According to r²SCAN+D3(BJ), Bi₈Te₃ [R-3m] (uniaxial strain ∥ [0001]: -1%) has a mean transverse strain of 0.244 %.
According to r²SCAN+rVV10, CoInAl2 [Cmcm] has an energy of formation of -0.16 eV per atom.
At the r²SCAN+rVV10 level, Au₅FeMnPt [Pmm2] shows a net moment of 0.97 μB per atom.
At the PBEsol level, La₄SbScSe₂ [P2/m] (remark: without LO-TO splitting) shows a top optical phonon of 192 cm⁻¹.
According to AM05, Ge₄Ni₃SnY₂ [P-4m2] has a density of states within about 0.2 eV of the Fermi level of 0.330 states/eV per atom.
At the PBEsol level, B₂Fe₂Pt [P4/mbm] (at the lattice parameters of Fe₂NiB₂) (remark: doubtful) shows a magnetocrystalline anisotropy (positive for an easy axis) of -0.248 meV/atom and a magnetocrystalline anisotropy per volume (positive for an easy axis) of -4.815 MJ/m³.
According to HSE06, NbCo2 [P63/mmc] (-1.5% uniaxial strain along [0001], other dimensions held) (remark: doubtful) has an energy relative to the unstrained cell of 2.757 meV/atom and a uniaxial stress, positive in tension of -4.252 GPa.
According to PBEsol, ordered LuW₀.₅Mo₀.₅ [P4mm] ((100) in-plane biaxial strain of -2%) has a density of states within about 0.2 eV of the Fermi level of 0.816 states/eV per atom, a mean Fermi velocity of 3.476 10⁵ m/s, an energy relative to the unstrained cell of 11.52 meV/atom and a mean in-plane stress, positive in tension of -4.366 GPa.
At the PBEsol level, Ag₇Si₂ [P-3m1] shows a density of states within about 0.2 eV of the Fermi level of 0.260 states/eV per atom.
According to PBEsol, CuCNS [P63mc] (-4.5% uniaxial strain along [11-20]) has a mean electron mass of 0.76 electron masses.
At the vdW-DF2 level, MgTe₇Zn₆ [R3m] shows a calculated band gap of 1.17 eV.
According to N12, AlIr₆Sc₅ [Immm] has a density of states within about 0.4 eV of the Fermi level of 0.261 states/eV per atom.
In experiments on unstrained Ir2Si2Y (P4/nmm), the band gap is 0 eV (a metal, no gap). According to PBEsol, CaBe2Ge2-type Ir₂Si₂Y (uniaxial strain ∥ [001]: -2.4%) has a calculated band gap of 0.00 eV.
According to r2SCAN, NiRu₇Si₆V₂ [Fmm2] has a density of states within about 0.4 eV of the Fermi level of 0.489 states/eV per atom.
According to LDA, CuFeGa₂ [P4/mmm] (+2.4% axial strain along [001] at fixed cross-section) (remark: doubtful: it relaxed to a cell whose proportions differ from the given one's by over 8%) has a density of states within about 0.2 eV of the Fermi level of 0.657 states/eV per atom, a mean Fermi velocity of 3.713 10⁵ m/s, a spin polarisation near the Fermi level of -2.81 %, a largest spin moment on one atom of 0.799 μB, a magnetocrystalline anisotropy (positive for an easy axis) of 0.016 meV/atom and a magnetocrystalline anisotropy per volume (positive for an easy axis) of 0.208 MJ/m³.
According to PBEsol, FeNi₄Pd₃ [I4/mmm] has a volume of 12.2 Å³ per atom.